Simulation summary

According to MS-PBEl, Ag2MgSnS4 [I-42m] has a theoretical E_g of 0.88 eV.
At the HSE06+D3(BJ) level, AuS [P2_1/c, No. 14] shows a theoretical E_g of 0.84 eV.
According to optB88-vdW, ScHI2 [R3m, No. 160] has a m_e* of 1.09 m_0.
At the DFT-PBEsol level, BiDyBa2O6 [Fm-3m, No. 225] (under 6 GPa) shows an a of 8.464 angstrom, a density of 8.129 g/cm^3, a mean nearest-neighbour distance of 2.278 angstrom, a shortest center-to-vertex distance in the Ba coordination polyhedron of 2.993 angstrom, a maximum first-shell bond length around barium of 2.993 angstrom and a relative volume variation of -4.242 %. Experimentally, BiDyBa2O6 (Fm-3m) at ambient pressure has a = 8.583 Å (diffraction).